Computed values

Task: estimate the DFT-r2SCAN result for Cs2AgGdCl6 (space group Fm-3m).
Answer: bulk modulus K 28 GPa

Task: estimate the DFT-r2SCAN result for Cs2BaCdF6 (space group Fm-3m) (no spin).
Answer: bulk modulus K 48 GPa

Task: estimate the DFT-r2SCAN result for YbAuSb (space group F-43m).
Answer: bulk modulus K 71 GPa

Task: estimate the DFT-r2SCAN result for LiBeSb (space group F-43m).
Answer: bulk modulus K 53 GPa

Task: estimate the DFT-r2SCAN result for RhO(OH) (space group Pmn21).
Answer: bulk modulus K 206 GPa

Task: estimate the r2SCAN+rVV10 result for PbCd2O4 (space group Pbam).
Answer: bulk modulus K 142 GPa

Q: What does DFT-r2SCAN give for YNiSi2 (space group Cmcm)?
A: The bulk modulus K is 125 GPa.

Q: What does DFT-r2SCAN give for PaO2H (space group Fm-3m)?
A: The bulk modulus K is 256 GPa.

Task: estimate the DFT-r2SCAN result for GdCu2 (space group Imma).
Answer: bulk modulus K 84 GPa

Q: What does r2SCAN+rVV10 give for ZnSi2O2N2 (space group R-3m)?
A: The bulk modulus K is 115 GPa.

Q: What does DFT-r2SCAN give for KLiIr2Te4 (space group P-3m1)?
A: The bulk modulus K is 53 GPa.

Q: What does DFT-r2SCAN give for LuScNi2 (space group Fm-3m)?
A: The bulk modulus K is 110 GPa.

Measurements on NdN (Fm-3m) find a bulk modulus of 146 GPa (high-pressure powder X-ray diffraction).
Q: What does DFT-PBE give for NaCl-type neodymium mononitride?
A: The bulk modulus K is 138 GPa.

Task: estimate the DFT-r2SCAN result for CdNi3S4 (space group Pm-3n).
Answer: bulk modulus K 113 GPa

Task: estimate the DFT-r2SCAN result for iridium sesquisulfide (Ir2S3) (space group R-3c).
Answer: bulk modulus K 181 GPa

Q: What does r2SCAN+rVV10 give for Hf3Ni3Sb4 (space group Amm2)?
A: The bulk modulus K is 102 GPa.

Q: What does DFT-r2SCAN give for Cr2BeP (space group P21/m) (spin-restricted)?
A: The bulk modulus K is 224 GPa.

Q: What does r2SCAN+rVV10 give for Rb3CuSnO5 (space group P21/m)?
A: The bulk modulus K is 40 GPa.

Q: What does DFT-PBE give for Hf2ZnGa5 (space group P4/mmm)?
A: The bulk modulus K is 98 GPa.

Task: estimate the DFT-r2SCAN result for NaLiBe2As2 (space group P63/mmc).
Answer: bulk modulus K 49 GPa

Task: estimate the r2SCAN+rVV10 result for Cu2ZnTiSe4 (space group I-4).
Answer: bulk modulus K 73 GPa

Q: What does r2SCAN+rVV10 give for KZnSb (space group P63/mmc)?
A: The bulk modulus K is 30 GPa.

Task: estimate the DFT-PBE result for iridium trifluoride (IrF3) (space group R-3c).
Answer: bulk modulus K 55 GPa

Task: estimate the DFT-r2SCAN result for MgPtGe (space group F-43m).
Answer: bulk modulus K 110 GPa